| compound | symmetry | system | functional | remark | highest phonon wavenumber at q = 0 (without LO–TO splitting) [1/cm] | experiment |
|---|---|---|---|---|---|---|
| CaHgBr2 | R-3m | - | WC | without LO-TO splitting | 264 | - |
| InSiTe₃ | #162 | ε_biax = +2.4% in the (0001) plane, all other strains zero | r2SCAN+D3(BJ) | without LO-TO splitting | 485 | - |
| alpha-CdP₂ | - | ε_biax = +2.4% in the (001) plane, all other strains zero | PBEsol | without LO-TO splitting | 441 | unstrained CdP2 (P43212): highest zone-centre phonon = 465.7 cm⁻¹ (single crystal, infrared reflectance) |
| Au2CdSiS3Te | Cm | - | PET-MAD-S 1.6 (machine-learned potential) | without LO-TO splitting | 488 | - |
| KO | #187 | - | r2SCAN | without LO-TO splitting | 779 | KO (Cmce): highest zone-centre phonon = 762 cm⁻¹ (powder, Raman) |
| Hg₂Zn₂SSeTe₂ | #35 | - | Stillinger-Weber (force field) | without LO-TO splitting | 402 | - |
| Sn₄NiIr | #123 | - | PET-OMat-S (machine-learned potential) | without LO-TO splitting | 173 | - |
| K₃TeF | #221 | - | PBEsol | without LO-TO splitting | 214 | - |
| Sr₃BaSbBr₅ | #44 | -1.6% isotropic strain within the (010) plane | r2SCAN | without LO-TO splitting | 159 | - |
| CrB-type NbB | Cmcm | +0.8% biaxial strain in the (001) plane | HSE06 | without LO-TO splitting | 620 | - |
| Ta5Mo2 | R-3m | - | r2SCAN | without LO-TO splitting | 223 | - |
| Na2CaSnSTe3 | Cm | +1% biaxial strain in the (100) plane | r2SCAN | without LO-TO splitting | 312 | - |
| In₂SeS | #160 | - | PBEsol | without LO-TO splitting | 197 | - |
| FeCuN | P4/nmm | at 12 GPa | PBEsol | without LO-TO splitting | 478 | - |
| Rb2PdF5 | P4/mmm | +1.2% biaxial strain in the (100) plane | PBEsol | without LO-TO splitting | 537 | - |
| H₅NI₂ | #44 | - | rVV10 | without LO-TO splitting | 3116 | - |